Simulation summary

Y3Sc5O4 (C2) by GGA-PBEsol → mean density of states in a window of roughly ±0.4 eV centred on E<sub>F</sub> 0.743 states/eV per atom
Nb<sub>4</sub>Co (I4/m, no. 87) by PET-OMat-S (machine-learned potential) → E<sub>f</sub> 0.04 eV per atom
SrS<sub>3</sub> (P-42<sub>1</sub>m, no. 113) by PET-OMAD-S (machine-learned potential) → isotropic shear modulus μ (Hill approximation) 27.30 GPa, Young's modulus (Voigt–Reuss–Hill average) 68.23 GPa, C<sub>11</sub> 75.09 GPa, C<sub>12</sub> 46.40 GPa, C<sub>13</sub> 21.99 GPa, C<sub>33</sub> 79.66 GPa
Hf2WPd (P4/mmm) by r²SCAN → E<sub>f</sub> -0.36 eV per atom
In2Al2PAs3 (P-4m2) by PET-OMat-S (machine-learned potential) → E<sub>f</sub> -0.35 eV per atom
Na<sub>2</sub>AgAuF<sub>8</sub> (Fmmm, no. 69) by LDA (remark: doubtful) → electron effective mass m* 2.21 m_e
Li<sub>3</sub>SbS<sub>4</sub> (P-43m, no. 215) by HSE → calculated minimum direct band gap 2.521 eV
Sr<sub>5</sub>Ga (P4/mmm, no. 123) by HISS → calculated band-gap energy 0.00 eV
Ta2NbMo3C3 (P3m1) by r²SCAN → atomic volume 13.2 Å3/atom
Sc2MnFeAu8 (I4/mmm) by PET-OMat-S (machine-learned potential) → E<sub>f</sub> -0.41 eV per atom
Fr<sub>3</sub>CsAt<sub>4</sub> (Im-3m, no. 229) by r²SCAN → crystal density 6.250 g/cc, avg. NN distance r<sub>NN</sub> 4.138 Å, lattice parameter along the a axis 9.555 Å, mean interatomic distance between francium and its 8 nearest neighbouring atoms 4.138 Å, mean interatomic distance between cesium and its 8 nearest neighbouring atoms 4.138 Å
Nb<sub>2</sub>MoRh (Fm-3m, no. 225) by r²SCAN → E<sub>f</sub> -0.23 eV per atom
Cd6SeS3Te2 (C2), +3.6% shear strain between [100] and [010] by AM05 → calculated minimum direct band gap 0.491 eV
Ni2B (I4/mcm), at 3 GPa by HSE → atomic volume 8.4 Å3/atom [experiment: Ni2B (I4/mcm) at ambient pressure: volume 8.82 Å³/atom (diffraction)]
SrGeV2O8 (P-3) by CAM-B3LYP+SOC → calculated band-gap energy 8.00 eV
NbO (Pm-3m), +1% uniaxial strain along [111], other dimensions held by HSE → wavenumber of the lowest-lying optical phonon at the Brillouin zone centre (negative if imaginary) 133.9 cm-1